Q: What does DD-r2SCANH give for trigonal CsNaSeF6 (P312) ((0001)-plane biaxial strain: +1%)?
A: The calculated direct band gap is 8.653 eV.

Task: estimate the HSE result for rhombohedral Ag2PtF6 (R-3) (+2.25% shear deformation between [1-100] and [0001]) (remark: doubtful: it relaxed to a cell whose proportions differ from the given one's by over 8%).
Answer: calculated direct band gap 4.429 eV, E(ε) − E(0) -1.017 meV/atom and shear stress component -0.109 GPa

Task: estimate the HSE result for orthorhombic Pb3MgSeTe3 (Amm2).
Answer: calculated direct band gap 1.185 eV

Q: What does rev-vdW-DF2 give for tetragonal ordered AlP0.25Sb0.75 (P-4m2)?
A: The calculated direct band gap is 0.873 eV.

Q: What does MS-PBEl give for monoclinic ScNbS4 (C2/m)?
A: The calculated direct band gap is 1.227 eV.

Task: estimate the MS0 result for monoclinic Th3S3H3IBr2 (Cm).
Answer: calculated direct band gap 3.578 eV

Task: estimate the DFT-LDA result for monoclinic TiPt2S3Se3 (Cm).
Answer: calculated direct band gap 0.493 eV

Task: estimate the r²SCAN result for orthorhombic Ca2SnSe2S (Imm2) ((001)-plane biaxial strain: +2.25%).
Answer: calculated direct band gap 1.627 eV

Task: estimate the AM05 result for CaFe2O4-type strontium indate.
Answer: calculated direct band gap 2.048 eV
Experimentally, it has a band gap of 3.8 eV (orthorhombic, powder, UV-vis diffuse reflectance).

Task: estimate the DFT-LDA result for orthorhombic Cs3TaS2Se2 (Fmm2) ((001)-plane biaxial strain: -2%).
Answer: calculated direct band gap 2.397 eV

Task: estimate the TASK result for rhombohedral ordered Cs2S0.5Te0.5 (R-3m).
Answer: calculated direct band gap 4.459 eV

Task: estimate the r2SCANh result for monoclinic RbAgO2 (C2/c).
Answer: calculated direct band gap 2.699 eV

Q: What does evGW0@r2SCAN give for CsBiS2 (R3m) (on the lattice of TlBiS2)?
A: The calculated direct band gap is 2.263 eV.
When unstrained CsBiS2 (β, CsSbS2 type, P21/c) is measured, the band gap is 1.43 eV.

Task: estimate the DD-RSH-CAM result for rhombohedral CsIrSe2 (R-3m).
Answer: calculated direct band gap 2.260 eV

Q: What does HSE give for orthorhombic Mg3V2O8 (magnesium orthovanadate) (Cmce) ((100)-plane biaxial strain: +1.5%)?
A: The calculated direct band gap is 4.937 eV.
In the lab, unstrained Mg3V2O8 (Cmce) shows an optical gap of 3.85 eV (fundamental absorption boundary, optical absorption).

Task: estimate the Hartree-Fock+SOC result for monoclinic BiSbAlS4Br (Cm).
Answer: calculated direct band gap 7.201 eV